Simulation summary

| formula | space group | system | theory | remark | result | measured |
|---|---|---|---|---|---|---|
| Fe5La3O12 garnet | - | - | r2SCAN meta-GGA | - | maximum on-site magnetic moment 3.84 μ_B; magnetization 0.23 T; energy of the lowest non-ferromagnetic order relative to the ferromagnetic state -282 meV per magnetic atom | - |
| CeHf7O16 | Fm-3m, #225 | - | r2SCAN0 | - | V/N 11 Å³/atom | - |
| K2O4W | C2/m, #12 | - | HSE06 hybrid DFT | - | theoretical lowest direct bandgap 6.48 eV; theoretical band gap with SOC 6.27 eV | - |
| CMgSc3 (111) | Pm-3m, #221 | - | DFT-LDA | - | electron work function 4.0 eV | - |
| calcite-type CMgO3 | - | - | HSE06 hybrid DFT | - | theoretical band gap 7.2 eV | - |
| BaGe4Ir4La | P4/mmm, #123 | - | r2SCAN meta-GGA | - | γ (most stable face and termination) 0.48 J m-2; work function of the most stable termination of the lowest-energy surface 2.24 eV | - |
| MgO48Sr7W16 | C2/m, #12 | - | r2SCAN+U | - | net magnetic moment μ 0.0 μB/atom | - |
| C15 HfW2 (211) | Fd-3m, #227 | - | r2SCAN meta-GGA | - | electron work function 4.0 eV | - |
| LaMg3 | Fm-3m, #225 | - | r2SCAN meta-GGA | - | V/N 26 Å³/atom | volume = 26.29 Å³/atom (diffraction) |
| ordered Cd0.75Zn0.25Se | P-43m, #215 | - | r2SCAN meta-GGA | no self-trapped carrier was found | self-trapping energy EST of a hole 0.00 eV | - |
| Rh2S6Ta9 | P-62m, #189 | - | r2SCAN meta-GGA | - | K0 137 GPa | - |
| LiP15Tb16 | Im-3m, #229 | - | DFT (PBEsol) | - | ΔEf -1.5 eV/atom | - |
| Mg2P3Sr2 | C2/m, #12 | - | r2SCAN meta-GGA | - | theoretical band gap 0.8 eV | - |
| C4Ta3Zr | Cmmm, #65 | neutral C-site vacancy | r2SCAN meta-GGA | - | ΔM_tot per vacancy 0.00 μ_B | - |
| Rb16PbHg7F32 | P4/mmm | (100) surface | r2SCAN meta-GGA | - | surface energy σ 0.2 J m-2 | - |
| AuRuTe4 (111) | P2/m, #10 | - | r2SCAN meta-GGA | - | electron work function 5.0 eV | - |